Within HSE06 hybrid DFT, CaBi2SnI4 (space group P-3m1) is found to have a calculated direct band gap of 0.68 eV.

Within HSE06 hybrid DFT, hexagonal GaSr₃N₃ (space group No. 176) is found to have a calculated direct band gap of 1.53 eV.

Within r2SCAN meta-GGA, orthorhombic Al₂ScLuO₆ (space group No. 26) is found to have a calculated direct band gap of 5.09 eV.

orthorhombic PbS (space group No. 62) was studied in HSE06 hybrid DFT, where its calculated direct band gap equals 1.75 eV. As measured, PbS (rocksalt, Fm-3m) has a smallest direct gap of 0.41 eV (300 K, direct).

orthorhombic CrLi₃O₄ (space group No. 31) was studied in HSE06 hybrid DFT, where its calculated direct band gap equals 2.41 eV and its ρ_calc equals 2.72 g/cc.

rhombohedral In₂Te₂Se (space group No. 160) was studied in r2SCAN+rVV10, where its calculated direct band gap equals 1.03 eV.

Within HSE06 hybrid DFT, monoclinic GaCsSe₃ (space group No. 14) is found to have a calculated direct band gap of 2.80 eV. As measured, GaCsSe3 (P21/c) has an optical gap of 2.17 eV (at an unstated temperature, by diffuse reflectance, on a powder).

α-B₂O₃ (space group No. 152) was studied in HSE06 hybrid DFT, where its calculated direct band gap equals 8.77 eV.

Within HSE06+D3, monoclinic HfS₃ (space group No. 11) is found to have a calculated direct band gap of 1.96 eV, a calculated E_g (with SOC) of 1.87 eV, a ρ_calc of 5.83 g/cc and an energy above the convex hull of competing phases of -75 meV atom⁻¹. Experimentally, HfS3 (P21/m) has an optical gap of 2.8 eV (ZrSe3 type, optical absorption) and a density of 5.7 g/cm³. Experimentally, HfS3 (monoclinic ZrSe3-type, P21/m) has a smallest direct gap of 2.3 eV (nanostructure, UV-vis-NIR absorption).

tetragonal Ti₂Sr₂BaO₇ (space group No. 139) was studied in HSE06 hybrid DFT, where its calculated direct band gap equals 3.54 eV.

AgLuSe2 (space group P212121) was studied in HSE06 hybrid DFT, where its calculated direct band gap equals 2.08 eV.

monoclinic PdSeO₃ (space group No. 12) was studied in HSE06 hybrid DFT, where its calculated direct band gap equals 2.19 eV.